Computed values

According to MACE-MPA-0 (machine-learned potential), a neutral Ti_Li center in LiTiNO (Pmmn) (32-atom cell, from the pure elements) has an energy of formation of -1.43 eV.

According to DFT (r2SCAN), the (010) surface of La₆CuSe₅ (C2/m) (6.4 Å film) has a γ_surf of 0.90 J/m².

According to hybrid DFT (HSE06), Ti3NSe (Cmcm) has a density of electronic states g(E) within roughly 0.4 eV on either side of the Fermi level of 0.427 states/eV per atom.

According to DFT (r2SCAN), the (110) surface of Rh₄CuAl₅ (P4/mmm) (8.4 Å film) has a workfunction of 4.80 eV.

At the hybrid DFT (HSE06) level, N substituting for C (next to 1 Si and 3 Ti) in WTiSi3C5 (P3m1) (1 in 20) (remark: doubtful: the cells may differ in a second way, such as a distortion that only some of them made, so their differences needn't come from the stated change) shows an energy of substitution of -2.61 eV.

According to DFT (r2SCAN), SmPtSi (I4₁md) has a density of electronic states g(E) within roughly 0.2 eV on either side of the Fermi level of 1.338 states/eV per atom, a spin polarization P close to the Fermi level of 61.69 % and a maximum spin magnetic moment on a single atom of 5.216 μ_B.

At the PET-OMAD-S+D3(BJ) (machine-learned potential) level, ordered MoS₀.₆Se₁.₄ (Cm) shows a volume per atom of 17.9 Å³ per atom.

At the hybrid DFT (HSE06) level, Cs₃SO₄F (P4̄3m) shows a computed largest energy gap near the Fermi level of 6.256 eV and a computed E_gap (HOMO-LUMO) of 6.256 eV.

At the HISS+SOC level, the (100) surface of BaIrGe (P4/nmm) (6.3 Å film) shows a density of electronic states g(E) within roughly 0.2 eV on either side of the Fermi level of 0.370 states/eV per atom.

According to PET-OMAD-S (machine-learned potential), HgSnS (P3m1) has a volume per atom of 24.5 Å³ per atom.

At the optB86b-vdW level, the (010) surface of AgZnGaSe3 (Cm) (10.0 Å film) (remark: doubtful: it includes the strain energy of another functional's geometry) shows a γ_surf of 0.42 J/m².

At the DFT (PBEsol) level, ScIn2N3 (P3m1) shows an elastic tensor component C33 of 232.1 GPa, an elastic tensor component C44 of 38.68 GPa, a Voigt-Reuss-Hill Poisson ratio ν_VRH of 0.345, a polycrystalline P-wave velocity of 5.909 km s⁻¹, a shear sound speed (polycrystalline) of 2.871 km s⁻¹ and a Debye temperature from elastic constants of 389.8 K.

At the DFT (r2SCAN) level, HfTi₃W₄As₈ (Cm) shows an average nearest-neighbor distance around Ti (CN = 8) of 2.717 Å and an average nearest-neighbor distance around Hf (CN = 8) of 2.757 Å.

At the r²SCAN+D3(BJ) level, ordered HfS₁.₅Se₀.₅ (Pm) shows a computed direct band gap of 1.334 eV.

At the RS-DDH level, an Ag_Ti center (site 2 of 2) in La₄Ti₃O₁₂ (R3̄) (1 in 6) shows a computed largest energy gap near the Fermi level of 2.136 eV, a computed E_gap (HOMO-LUMO) of 2.136 eV, a net spin magnetisation per cell of 1 μ_B and a maximum spin magnetic moment on a single atom of 0.631 μ_B. In experiments on La4Ti3O12 (R-3), the optical gap is 3.9 eV (at an unstated temperature, from a diffuse-reflectance Tauc plot, on a powder).

According to HSE12s, TaNiSi (R3̄m) has a density of electronic states g(E) within roughly 0.2 eV on either side of the Fermi level of 0.400 states/eV per atom.